First-principles data

| Formula | Symmetry | Theory | Result | measured |
|---|---|---|---|---|
| Ti3O5(OH)2 | No. 12 | PBE0 | calculated direct gap Eg^dir 5.73 eV | Ti3O5(OH)2 (layered trititanate, C2/m): band gap = 3.65 eV (nanostructure, UV-vis diffuse reflectance) |
| cubic BaF2 | Fm-3m | r2SCAN+D4 | ωTO(Γ) 188 1/cm | zone-centre TO phonon = 189 cm⁻¹ (fluorite, 298 K) |